Formula & Space group & System & Theory & Remark & Result & experimental value \\
\hline
CaZn$_3$SeTe$_3$ & R3m, no. 160 & -1.6% biaxial strain in the (0001) plane & r2SCAN meta-GGA & - & V/N 30 Å³ per atom & - \\
Ni$_2$InF$_8$ & C2/m, no. 12 & on the lattice of Pd2InF8 & rVV10 & - & DOS within ~0.4 eV of E$_F$ 0.337 states/eV per atom; spin polarization ratio near the Fermi energy 37.50 %; highest spin moment of any atom 1.234 μ_B & - \\
CaMg$_2$Ga$_4$ & I4/mmm, no. 139 & - & r²SCAN+SOC & - & DOS within ~0.2 eV of E$_F$ 0.427 states/eV per atom & - \\
MnCo$_4$Pd & P2/m, no. 10 & - & r2SCAN meta-GGA & - & DOS within ~0.2 eV of E$_F$ 0.625 states/eV per atom; spin polarization ratio near the Fermi energy -55.54 %; highest spin moment of any atom 3.786 μ_B & - \\
ordered In$_{0.75}$Ga$_{0.25}$S & R3m, no. 160 & - & DFT-LDA & - & calculated VBM–CBM gap 0.6 eV & - \\
Ti$_6$Al$_2$N & P-3m1, no. 164 & - & DFT (PBEsol) & without LO-TO splitting & ω$_{max}$(Γ) 586 1/cm & - \\
MgCu$_2$Ga & Fm-3m, no. 225 & - & DFT (PBEsol) & - & elastic constant C$_{44}$ 71.80 GPa; Poisson's ratio (Hill) 0.333; longitudinal wave speed c$_L$ in a polycrystal 4.816 km s⁻¹; aggregate shear-wave velocity V$_S$ 2.411 km s⁻¹; θ$_D$ from the mean sound velocity 336.9 K & - \\
SrCr2F6 & P-31m & - & DFT (PBEsol) & doubtful: the cell is unstable against strain in DFT & elastic constant C$_{11}$ 25.80 GPa; elastic constant C$_{12}$ 151.0 GPa; elastic constant C$_{13}$ 54.81 GPa; elastic constant C$_{33}$ 59.85 GPa; elastic constant C$_{44}$ 26.67 GPa & - \\
Cs$_2$AgCl & Cmcm, no. 63 & - & DFT (PBEsol) & - & VRH shear modulus G 5.40 GPa; Young's modulus E in the Hill approximation 13.75 GPa; Poisson's ratio (Hill) 0.273; longitudinal wave speed c$_L$ in a polycrystal 2.078 km s⁻¹; aggregate shear-wave velocity V$_S$ 1.161 km s⁻¹; θ$_D$ from the mean sound velocity 110.3 K & - \\
GaBiTeSe & Cm, no. 8 & - & DFT-LDA & - & E$_f$ -0.2 eV atom⁻¹ & - \\
antiperovskite Ni$_3$ZnC & - & - & r2SCAN meta-GGA & - & DOS within ~0.4 eV of E$_F$ 0.679 states/eV per atom; highest zone-center phonon frequency of the computed cell 734.9 1/cm & - \\
RbNiBiF$_6$ & P3, no. 143 & - & DFT-LDA & - & calculated VBM–CBM gap 1.2 eV & - \\
L12 NiAu$_3$ & Pm-3m, no. 221 & - & HSE12s & - & V/N 16 Å³ per atom & - \\
ZnLa$_3$O & Pm-3m, no. 221 & on the lattice of MgLa3O & r2SCAN meta-GGA & doubtful & DOS within ~0.2 eV of E$_F$ 0.655 states/eV per atom & - \\
GaSeCl & P2$_1$/m, no. 11 & - & r²SCAN+D3(BJ) & without LO-TO splitting & ω$_{max}$(Γ) 425 1/cm & - \\
MgBeSe2 & P-4m2 & - & DFT (PBEsol) & - & V/N 21 Å³ per atom & - \\
K$_2$BaMo$_2$O$_8$ & R-3m, no. 166 & -2% uniaxial strain along [1-100] & r2SCAN meta-GGA & - & minimum optical phonon frequency ω$_{min}$ at the Γ point (imaginary modes negative) -26.46 1/cm; average high-frequency dielectric constant 2.956; static refractive index n(0) averaged over directions 1.719 & - \\
ordered Ba$_{0.5}$Ca$_{0.5}$O$_2$ & C2/m, no. 12 & - & DFT (PBEsol) & - & average high-frequency dielectric constant 3.704; static refractive index n(0) averaged over directions 1.925 & - \\
Sn2CGe & P63mc & -2.4% biaxial strain in the (10-10) plane & HSE06 hybrid DFT & - & calculated VBM–CBM gap 0.0 eV & - \\
ZnTe & P6$_4$22, no. 181 & - & rSCAN & - & V/N 26 Å³ per atom & ZnTe (F-43m): volume = 28.08 Å³/atom (diffraction) \\
Rb2NaInCl4 & P2/m & - & r2SCAN meta-GGA & - & E$_f$ -1.8 eV atom⁻¹ & - \\
HfNb$_2$AlC$_4$ & Pmmm, no. 47 & - & DFT (PBEsol) & - & bulk modulus B$_0$ 273 GPa & - \\
AlN & R3m, no. 160 & at 7.5 GPa & HSE06+BSE & doubtful: the reference from which the result counts may be unsound & exciton binding energy (lowest direct state) 0.435 eV & AlN (wurtzite, P63mc) at ambient pressure: exciton binding energy = 50 meV (298 K) \\
La$_2$Ag & I4/mmm, no. 139 & - & r2SCAN meta-GGA & - & ρ$_{0λ}$ along c 12.98 10⁻¹⁶ Ω m² & - \\
ordered CuIn$_{0.5}$Ga$_{0.5}$Te$_2$ & I-4, no. 82 & +2.25% biaxial strain in the (110) plane, other dimensions held & r2SCAN meta-GGA & - & average distance from each atom to its closest neighbor 2.653 Å; shortest Cu nearest-neighbour distance 2.610 Å; longest Cu–neighbour distance in the first coordination sphere 2.643 Å & - \\
Ba$_2$SrTl$_2$AsP$_3$ & Cm, no. 8 & - & SevenNet-0 (machine-learned potential) & - & bulk modulus B$_0$ 33 GPa & - \\
Cs2TiSe3 & Cmcm & -2% biaxial strain in the (010) plane & RS-DDH & - & calculated smallest valence-to-conduction band gap at the same k-point 2.039 eV & - \\
Nb$_6$CN$_2$ & P-31m, no. 162 & - & WC & - & DOS within ~0.2 eV of E$_F$ 0.369 states/eV per atom & - \\
Fe$_6$CoNi$_3$ & Amm2, no. 38 & - & DFT (PBEsol) & - & DOS within ~0.4 eV of E$_F$ 1.175 states/eV per atom; spin polarization ratio near the Fermi energy 1.18 %; VRH shear modulus G 78.32 GPa; Young's modulus E in the Hill approximation 206.5 GPa; highest zone-center phonon frequency of the computed cell 324.8 1/cm; highest spin moment of any atom 2.473 μ_B & - \\
LiAuF$_4$ & I4/mcm, no. 140 & - & HSE06 hybrid DFT & - & E$_f$ -1.7 eV atom⁻¹ & - \\
Mg3ZnO4 & C2/m & -0.8% biaxial strain in the (010) plane & PET-OMat-S (machine-learned potential) & - & strain energy E$_s$ 1.322 meV/atom; mean in-plane stress (negative in compression) -2.778 GPa & - \\
Ag5Al & P4/mmm & -0.75% uniaxial strain along [100] & PET-OMAD-S (machine-learned potential) & - & strain energy E$_s$ 0.305 meV/atom; tension-positive uniaxial stress -0.789 GPa & - \\